Simulation summary

NbMo (#65), under biaxial strain of -2% in the (001) plane
functional: SCAN
volume per atom: 16.2 A^3/atom

GaAl2N3 (P63mc)
functional: PBEsol
volume per atom: 10.8 A^3/atom

SrNi2HfO6 (#167)
functional: PBE+U
volume per atom: 14.1 A^3/atom

La2ScAlO6 (P4/mmm)
functional: PBE
volume per atom: 12.3 A^3/atom

cubic double perovskite Sr2GaTaO6, under biaxial strain of +1% in the (110) plane
functional: PET-OMat-S (machine-learned potential)
volume per atom: 12.9 A^3/atom
observed: unstrained Sr2GaTaO6 (I4/m): volume 12.27 Å³/atom (298 K, diffraction)

Co2OF3 (#74)
functional: PBE+U
volume per atom: 11.3 A^3/atom

hcp Al (P63/mmc)
functional: PBE
volume per atom: 16.6 A^3/atom
observed: Al (Fm-3m): volume 16.60 Å³/atom (diffraction)

Sb4SeTe5 (#1), under biaxial strain of +1% in the (100) plane
functional: r²SCAN+D3(BJ)
volume per atom: 32.3 A^3/atom

alpha-SnO
functional: PBEsol+D3(BJ)
volume per atom: 16.0 A^3/atom
observed: volume 17.46 Å³/atom (diffraction)

cubic RuO4, under biaxial strain of -1.2% in the (111) plane
functional: r²SCAN+D3(BJ)
volume per atom: 14.3 A^3/atom

Co2Ni2GeSi3 (#6), under biaxial strain of -0.5% in the (001) plane
functional: GFN1-xTB (tight binding)
volume per atom: 12.9 A^3/atom

MoRe (P3m1), at 4 GPa
functional: PBE
volume per atom: 15.3 A^3/atom

K3Rb3Bi2 (#187)
functional: r2SCAN
volume per atom: 48.7 A^3/atom

TiSiO4 (F-43m)
functional: r2SCAN
volume per atom: 20.5 A^3/atom

KLaZr2O6 (I-42m), at 3 GPa
functional: MACE-MPA-0 (machine-learned potential)
volume per atom: 14.0 A^3/atom

SnSi4 (R3m)
functional: PBEsol
volume per atom: 22.6 A^3/atom